Simulation summary

1. low-temperature GeS₂ (Fdd2): r2SCAN with the gap of HSE06, with independent particles optical constant k of the film at 633 nm 0.00, film refractive index at 633 nm 2.36
2. irarsite (IrAsS) (P2₁3): r2SCAN+rVV10 mean atomic volume 16 Å³/atom
3. ScInS₃ (Cmc2₁): ensemble Monte Carlo (on r2SCAN's valleys corrected by HSE06) (remark: still rising where the simulation ends) electron peak velocity v_peak 0.464 10⁷ cm/s
4. Ca₃Nb₆O₁₁ (P3̄m1): r2SCAN+rVV10 maximum acousto-optic figure of merit M2 for longitudinal waves 1.50 10⁻¹⁵ s³/kg, maximum Brillouin figure of merit n⁷p²/(ρv) 161 10⁻⁹ m² s/kg, mean refractive index change per unit pressure 2.34 10⁻³ per GPa, maximum stress-optic coefficient 6.12 per TPa
5. KTlCl₄ (I4₁/a): Boltzmann equation in r2SCAN+rVV10 r2SCAN+vdW average phonon linewidth-to-frequency ratio at room temperature 9.9 %
6. ordered Sn₀.₅Ge₀.₅Se (Pmc2₁): derived from AMSET without the carriers' screening of phonons (r2SCAN's bands fitted to HSE06's, with spin-orbit coupling), and from the phonons' Boltzmann equation (r2SCAN+rVV10) p-type zT_max at 600 K with κ_lat extrapolated from 300 K 0.475
7. Fe₁₃Ir₃ (P4/mmm), (001) face: r2SCAN γ_surf 2.7 J m⁻²
8. BaRh₃Ga₂ (P6/mmm): r2SCAN, from the optical spectrum intraband plasma frequency 5.22 eV
9. ZrGe₂ (Cmcm), (001) face: r2SCAN electron work function 4.2 eV
10. Sr₂Rh₁₂Sn₇ (P6̄): r2SCAN energy width of the hyperbolic regime 0.00 eV, chroma C* 5, L* colour parameter 79, CIELAB red–green component 1, yellowness (b*) 4, minimum plasma frequency over polarization directions 1.46 eV
11. CsNdMnS₃ (Cmcm), (041) face: r2SCAN+rVV10 γ_surf 0.5 J m⁻²
12. rock-salt LaSb (Fm3̄m): r2SCAN+rVV10 bulk modulus K 57 GPa [expt.: bulk modulus 71.5 GPa (powder, high-pressure X-ray diffraction)]
13. SrAg (Pnma): r2SCAN line resistivity at 8 nm linewidth and 300 K (square cross-section, r2SCAN with any spin-orbit coupling correction) 28.5 μΩ-cm, Drude relaxation time at room temperature (r2SCAN, with any spin-orbit correction) 21.0 fs, r2SCAN Ziman electron-phonon resistivity at 77 K, SOC-corrected where applicable 4.17 μΩ-cm, Drude plasma frequency from r2SCAN, SOC-corrected where applicable 3.49 eV, temperature coefficient of the phonon-limited resistivity at room temperature (r2SCAN, with any spin-orbit correction) 0.341 % per K, resistivity anisotropy ρ_max/ρ_min (r2SCAN, with any spin-orbit correction) 1.83
14. La₃SnC (Pm3̄m): r2SCAN+rVV10 calculated bandgap 0.0 eV
15. MnSi₂ (P4/mmm): r2SCAN theoretical density 4.81 g/cm3, energy above the convex hull of competing phases 44 meV per atom, cohesive energy 4.38 eV/atom, N(EF) 0.35 per eV per atom [expt.: MnSi2 (tetragonal): density 5.24 g/cm³]
16. stannite-type Cu₂FeGeSe₄: r2SCAN theoretical density 5.48 g/cm3, energy above the convex hull of competing phases 13 meV per atom, cohesive energy 3.63 eV/atom [expt.: density 5.47 g/cm³ (tetragonal, calculated from X-ray cell)]